DFT results

We ran revTPSS on spinel CdCr2S4 [Fd-3m] and found that its maximum spin magnetic moment on a single atom is 2.971 μ_B. Experiment gives CdCr2S4 (Fd-3m) an ordered moment of 3 μB (normal cubic spinel, single crystal, for Cr, 2 K, SQUID magnetometry).

When CdMnSSe [Cm] (-0.5% biaxial strain in the (001) plane) is calculated with GGA-PBEsol, the maximum spin magnetic moment on a single atom is 4.091 μ_B, the strain energy Es is 0.273 meV atom⁻¹ and the average in-plane normal stress (+ tensile, − compressive) is -0.327 GPa.

We ran GGA-PBEsol on AgCrS2 [R3m, No. 160] and found that its maximum spin magnetic moment on a single atom is 2.789 μ_B. In the lab, it shows an ordered moment of 2.66 μB (for Cr, 1.5 K, neutron powder diffraction).

When KEuAg2As2 [P-3m1, No. 164] is calculated with r²SCAN, the maximum spin magnetic moment on a single atom is 6.320 μ_B.

We ran PBE+U on AgNiTaO4 [P4_322, No. 95] and found that its maximum spin magnetic moment on a single atom is 1.800 μ_B.

When ZnNiSi2O6 [C2/c, No. 15] is calculated with GGA-PBE, the maximum spin magnetic moment on a single atom is 1.622 μ_B.

We ran PBE+U on AgNi2BiO4 [C2/m, No. 12] and found that its maximum spin magnetic moment on a single atom is 1.780 μ_B.

When CoSbO4 [I-4m2, No. 119] (+1.6% (100) biaxial strain) is calculated with GGA-PBEsol (remark: doubtful), the maximum spin magnetic moment on a single atom is 0.922 μ_B.